Calculated properties

At the DFT-PBE level, B3N2P (Imm2) (uniaxially strained by +0.8% along [100]) shows an electron band mass of 0.33 m0.
According to DFT-PBEsol, molybdenum mononitride (MoN) (I4/mmm) has a density of states N(E) averaged over approximately E_F ± 0.2 eV of 0.453 states/eV per atom and a mean magnitude of the group velocity on the Fermi surface of 4.913 10⁵ m/s.
At the PBEsol+D3(BJ) level, GaAl2Sb3 (Cc) shows a calculated minimum direct energy gap of 1.010 eV.
According to PBE+U, KBa2Fe3O6 (Fmmm) has a highest spin moment of any atom of 3.680 Bohr magnetons.
According to MS2, Ta (Im-3m) (+1.6% uniaxial strain along [110]) has a density of states N(E) averaged over approximately E_F ± 0.2 eV of 1.345 states/eV per atom and a mean magnitude of the group velocity on the Fermi surface of 5.893 10⁵ m/s.
At the DFT-PBE level, thortveitite-type indium digermanate (under 12 GPa pressure) shows an electron band mass of 0.26 m0.
At the MACE-MPA-0 (machine-learned potential) level, TiSiO4 (Cmmm) (remark: without LO-TO splitting) shows a maximum zone-center phonon frequency (no LO-TO splitting) of 833 cm-1.
At the rVV10 level, GeBi3InTe7 (P3m1) (at 3 GPa) shows a lattice parameter a of 4.347 Å, a c lattice constant of 23.30 Å, a mass density of 7.435 g/cc, an average nearest-neighbor distance of 3.043 Å, a minimum distance from Ge to its nearest neighbors of 2.987 Å and a longest center-to-vertex distance in the Ge coordination polyhedron of 3.011 Å.
According to hybrid DFT (HSE06), a sheet of InSbTe2Se (using the BiSbTe2Se cell parameters) has a calculated minimum direct energy gap of 1.236 eV.
At the DFT (r2SCAN) level, Zr2CoCu (Pm) (under uniaxial strain of +1.5% in the [001] direction, other dimensions fixed) shows a calculated band gap of 0.00 eV.
According to DFT (r2SCAN), PdAu (Fd-3m) has a ΔE_f of -0.08 eV/atom.
According to PBE+D3(BJ), a sheet of MgBr2 has an electron band mass of 0.52 m0.
As measured, unstrained BiCrO3 (monoclinic distorted perovskite, C2/c) has an ordered moment of 2.55 μB (powder, for Cr, neutron diffraction). At the DFT-PBE level, BiCrO3 (R32) (-2% uniaxial strain along [0001]) shows a highest spin moment of any atom of 3.026 Bohr magnetons.
At the DFT-PBEsol level, RuPtCu2Al8 (C222) shows a ΔE_f of -0.38 eV/atom.
According to HSE06+D3(BJ), GeSi2N4 (Pm) (uniaxially strained by -2% along [010]) has a calculated minimum direct energy gap of 5.516 eV.
According to DFT (r2SCAN), LaSnAlTiO6 (F-43m) has a ΔE_f of -3.03 eV/atom.